First-principles data

Task: estimate the DFT (PBEsol) result for MgLaNS (P4/mmm).
Answer: elastic constant C33 154.6 GPa, elastic constant C44 42.36 GPa, Poisson's ratio (Hill average) 0.256, longitudinal speed of sound in a polycrystal 6.105 km/s, transverse speed of sound in a polycrystal 3.497 km/s and elastic Debye temperature 436.3 K

Q: What does PET-MAD-S 1.6 (machine-learned potential) give for FrCsPtH2 (Cmcm) (remark: doubtful: it relaxed to a cell whose proportions differ from the given one's by over 8%)?
A: The elastic Debye temperature is 103.5 K.

Q: What does r2SCAN meta-GGA give for MnPd2In (Fm-3m) (at 5 GPa)?
A: The volume is 15.7 Å³/atom.

Q: What does HSE06 hybrid DFT give for PbSi5 (C2/m)?
A: The theoretical band gap is 0.57 eV.

Task: estimate the DFT-LDA result for Ag5Cu3 (P4/mmm).
Answer: density of states within about 0.2 eV of the Fermi level 0.275 states/eV per atom

Task: estimate the r2SCAN meta-GGA result for Rb3At2IBr3Cl3 (Cm) (remark: doubtful).
Answer: hole mass (harmonic mean over directions) 1.296 m_e

Task: estimate the r2SCAN+D3(BJ) result for Mg6TeS5 (Pm) (remark: doubtful: it includes the strain energy of another functional's geometry).
Answer: energy of mixing from MgS and MgTe in the R3m structure 35.89 meV/atom

Q: What does DFT (PBEsol) give for LuRhAu2 (P4/mmm)?
A: The lowest optical phonon at the zone centre (negative if imaginary) is 99.52 cm⁻¹.

Task: estimate the HISS result for CoIrPt4 (C2/m).
Answer: theoretical band gap 0.00 eV

Q: What does DFT (PBEsol) give for Rb4TeSeS4 (Cm) (remark: doubtful)?
A: The static dielectric constant is 9.6.

Task: estimate the SevenNet-l3i5 (machine-learned potential) result for GeSnSe2 (P4/mmm).
Answer: volume 25.5 Å³/atom

Task: estimate the DFT (PBEsol) result for CuGePSe (R3m).
Answer: formation energy -0.15 eV/atom

Task: estimate the HSE06 hybrid DFT result for HfRuCoGa (F-43m).
Answer: volume 14.2 Å³/atom

Task: estimate the DFT (PBEsol) result for SrPd2Au4 (I4/mmm).
Answer: formation energy -0.40 eV/atom

Q: What does SCAN give for Hf2TeSe (Pc)?
A: The volume is 21.0 Å³/atom.

Task: estimate the DFT (PBEsol) result for ZrTiNbN3 (Imm2) (remark: without LO-TO splitting).
Answer: highest zone-center phonon 581 cm-1

Task: estimate the HSE06 hybrid DFT result for CsRb2NbSe3Te (Cm) (under uniaxial strain of +2% in the [010] direction).
Answer: lowest optical phonon at the zone centre (negative if imaginary) 24.17 cm⁻¹

Task: estimate the HSE06 hybrid DFT result for LuInSe2 (R3m) (+0.5% biaxial strain parallel to (0001)).
Answer: lattice constant a 4.072 Å, lattice constant c 23.50 Å, density 6.608 g/cm³, mean distance to the nearest neighbour 2.940 Å, shortest distance from In to its first shell of neighbours 3.273 Å and longest distance from In to its first shell of neighbours 3.364 Å

Task: estimate the HSE06+D3(BJ) result for C5Sb4 (R3c).
Answer: theoretical smallest direct gap 0.488 eV

Q: What does rVV10 give for CdSn3O4 (Amm2)?
A: The volume is 18.3 Å³/atom.

Task: estimate the HSEsol result for Ca2Al2In (Immm).
Answer: density of states within about 0.2 eV of the Fermi level 0.517 states/eV per atom

Task: estimate the HSE06 hybrid DFT result for Ag2TeI4 (I4/m) (-1.6% biaxial strain parallel to (100)).
Answer: theoretical band gap 2.40 eV

Task: estimate the PBEsol on HSE06 bands with spin–orbit coupling result for tin monosulfide (SnS) (Pnma) (under uniaxial strain of +2.4% in the [001] direction).
Answer: electron mobility at 300 K (mean over directions) 349.8 cm²/(V s), electron mobility at 300 K (along the stress) 349.2 cm²/(V s), electron mobility at 300 K (across the stress, on average) 350.1 cm²/(V s), hole mobility at 300 K (mean over directions) 173.5 cm²/(V s), hole mobility at 300 K (along the stress) 211.5 cm²/(V s) and hole mobility at 300 K (across the stress, on average) 154.6 cm²/(V s)
In the lab, SnS (Pnma) shows a hole mobility of 7.32 cm²/(V s) (polycrystal, 9e+14 carriers per cm³, 295 K, Hall mobility, van der Pauw Hall effect). In the lab, unstrained SnS (orthorhombic, Pnma) shows an electron mobility of 13 cm²/(V s).

Task: estimate the PET-OMat-S (machine-learned potential) result for CaAu4Sb (F-43m).
Answer: volume 21.4 Å³/atom